First-principles data

Formula & Symmetry & lab value & Method & Volume [Å³/atom] \\
\hline
ErIr2Si2 & I4/mmm & - & r²SCAN & 16.2 \\
AlKCs2O3 & No. 12 & - & r²SCAN & 20.9 \\
Sm2SiI2 & No. 166 & - & rev-vdW-DF2 & 33.3 \\
Dy3Y2Pd2Pb & I-42m & - & r²SCAN & 25.9 \\
Co4Bi2Ba4O13 & No. 1 & - & r2SCAN+U & 14.9 \\
GdOBr (gadolinium oxide bromide) & No. 187 & - & r²SCAN & 20.2 \\
RhCeAs & No. 62 & volume 19.92 Å³/atom (diffraction) & r2SCAN+rVV10 & 19.9 \\
TaTeF2 & No. 71 & - & HSE06+D3 & 19.7 \\
Ba2Se2S & No. 109 & - & r2SCAN+rVV10 & 29.8 \\
BiErPbO4 & No. 84 & - & r²SCAN & 19.2 \\
IrBa2 & No. 164 & - & PBE & 44.6 \\
SnIr2RhB & No. 127 & - & r²SCAN & 14.3 \\
Co3Th & No. 12 & - & r²SCAN & 15.3 \\
Pt4PdMg3 & No. 55 & - & r²SCAN & 15.3 \\
Sr2YTaO6 (strontium yttrium tantalate) & No. 14 & volume 14.04 Å³/atom (293 K, diffraction) & r²SCAN & 14.1 \\
Na3POS3 (sodium trithiophosphate) & No. 160 & Na3POS3 (Cmc21): volume 20.36 Å³/atom (diffraction) & r²SCAN & 19.2 \\
ScLiCs2Br6 & No. 186 & - & r2SCAN+rVV10 & 31.4 \\
BaSbO2I & Cmcm & - & r2SCAN+rVV10 & 24.1 \\
ThCeN2 & No. 166 & - & PBE & 16.8 \\
spinel Rh2MgO4 & No. 227 & volume 11.08 Å³/atom (diffraction) & r2SCAN+rVV10 & 11.1 \\
CuLaTe2 & No. 62 & - & r²SCAN & 31.9 \\
TlAsO3 & No. 148 & - & vdW-DF3-opt2 & 16.3 \\
anti-litharge cuprous iodide & - & CuI (F-43m): volume 27.74 Å³/atom (diffraction) & r2SCAN+D4 & 26.5 \\
AuNa2 & No. 140 & volume 25.31 Å³/atom (diffraction) & PBE & 25.8 \\
GaRhNiGe & No. 146 & - & r²SCAN & 13.4 \\
Pb2I3Br & No. 160 & - & r2SCAN+rVV10 & 40.1 \\
SnPd6Ca & No. 123 & - & r²SCAN & 16.6 \\
YCsPo2 & No. 166 & - & r2SCAN+rVV10 & 41.4 \\
Y2O2(SO4) (yttrium oxysulphate) & No. 121 & - & r²SCAN & 12.7 \\
TiTe3 (titanium tritelluride) & No. 193 & - & rev-vdW-DF2 & 28.4 \\
Pd3Y2Ca & No. 2 & - & r²SCAN & 23.4 \\
CdCs & No. 166 & - & optB86b-vdW & 53.9 \\